First-principles data

| Compound | Space group | Case | Method | Remark | Volume [Å3/atom] | experiment |
|---|---|---|---|---|---|---|
| InGa2AlO6 | Cm | - | MACE-MPA-0 (machine-learned potential) | - | 11.6 | - |
| MnMg | Pm-3m | - | PET-OMat-S (machine-learned potential) | not the ground state | 17.0 | - |
| Cs2ZnBr4 | Pnma | +0.5% uniaxial strain along [010] | r²SCAN | - | 38.7 | unstrained Cs2ZnBr4 (Pnma): volume 38.24 Å³/atom (diffraction) |
| wurtzite magnesium oxide | - | - | PET-OMAD-S (machine-learned potential) | - | 11.9 | MgO (Fm-3m): volume 9.35 Å³/atom (300 K, diffraction) |
| Zr2InC MAX phase | P63/mmc | +3% biaxial strain in the (0001) plane | MACE-MPA-0 (machine-learned potential) | - | 19.1 | - |
| CsCl-type MnRh | - | (001) plane strained biaxially by +2% | revPBE | - | 14.6 | unstrained MnRh (Pm-3m): volume 14.20 Å³/atom (diffraction) |
| I$_3$La$_5$Si$_5$ | C2/m, #12 | (001) plane strained biaxially by -2% | PBEsol | - | 27.6 | - |
| cesium manganese antimonide (CsMnSb) | P4/nmm, #129 | - | PBEsol | - | 31.5 | - |
| antiperovskite tetracobalt nitride | - | spin polarisation off | PBEsol | - | 9.6 | - |
| NbW2MoTe8 | Pmm2 | - | rev-vdW-DF2 | - | 25.9 | - |
| CuPt-ordered In$_{0.5}$Ga$_{0.5}$As | R3m, #160 | (0001) plane strained biaxially by +1% | MACE-MPA-0 (machine-learned potential) | - | 27.2 | - |
| θ-TaN | P-6m2 | +0.5% biaxial strain in the (0001) plane | SevenNet-0 (machine-learned potential) | - | 11.0 | unstrained TaN (P-6m2): volume 10.78 Å³/atom (diffraction) |
| awaruite (FeNi$_3$) | - | (001) plane strained biaxially by -2% | EAM (force field) | - | 10.2 | unstrained FeNi3 (Pm-3m): volume 11.14 Å³/atom (diffraction) |
| intermetallic Ta$_3$Ga$_2$ | P4/mbm, #127 | - | PET-OMat-S (machine-learned potential) | - | 16.7 | - |
| BGaN$_2$ | P-62m, #189 | external pressure of 1 GPa | rev-vdW-DF2 | - | 11.2 | - |
| titanium ruthenium platinum silicide (TiRuPt$_2$Si$_8$) | P2/m, #10 | external pressure of 4 GPa | PET-OMat-S (machine-learned potential) | - | 15.5 | - |